Calculated properties

Formula	Space group	Case	Theory	Remark	Net magnetic moment [μB per atom]	observed
Ni5O8(100) surface	C2/m, No. 12	13.5 Å film	r2SCAN+rVV10	not the ground state	0.31	-
Co2PtNi4	Imm2	(010) surface, 3.5 Å film	AM05	-	1.01	-
CoNiB(010) surface	Fdd2, No. 43	4.6 Å film	PBEsol	-	0.23	-
Ca2MnBr6	C2/m, No. 12	-	rVV10	-	0.56	-
Co6PdPtNi	Cm, No. 8	-	PBEsol	-	1.28	-
Ta2CrS6	C2/m, No. 12	freestanding sheet, 2 layers	HSE06+D3(BJ)	-	0.30	-
NaNiO2	Pmmn	(010) surface, 6.8 Å film	PBEsol	-	0.08	-
VCrRu2	P4/mmm, No. 123	-	optB88-vdW+SOC	-	0.64	-
Fe2HfF8(110) surface	I-42m, No. 121	3.5 Å film	HISS	-	0.73	-
Mn2Sn3O8(110) surface	C2/m, No. 12	10.5 Å film	r2SCAN	-	0.77	-
Ag2CrGaF8	Cmmm	(010) surface, 3.8 Å film	HSE06	-	0.25	-
CmO2	Fm-3m, No. 225	-	LDA+U	-	2.00	-
UBiTe	P4/nmm, No. 129	-	PBEsol+D4	-	0.89	saturation moment per atom = 0.7333 μB (single crystal, along c, 2 K, VSM magnetisation against field)
EuHg(110) surface	Pm-3m, No. 221	5.4 Å film	HISS	-	3.70	-
Fe3Co2Pd	P4/mmm, No. 123	-	HSE06	-	2.26	-
Pt2Ni5(001) surface	C2/m, No. 12	5.7 Å film	HSE06	doubtful: the cells may be in different spin or electronic states, so their differences needn't come from the stated change	0.81	-
Fe2Cu4AlIn7	C2, No. 5	-	r2SCAN	-	0.28	-
half-Heusler MnPtSn	-	-	PBEsol	-	1.17	net moment = 1.14 μB/atom
Cu4CrFeSn2S8	I-4m2, No. 119	-	N12	-	0.46	-
Rh4CoAl5	P4/mmm	(101) surface, 11.6 Å film	MS-PBEl	-	0.07	-
CrCo4(110) surface	I4/m, No. 87	3.9 Å film	PBEsol	doubtful	0.99	-
Mn5Cr3Co4Ge4	P-43m	-	MS-PBEl	doubtful	0.56	-
TiMnRhCo(110) surface	F-43m, No. 216	4.2 Å film	r2SCAN	doubtful	1.14	-
Cs4IrSO3	Cm, No. 8	-	HSE06	-	0.11	-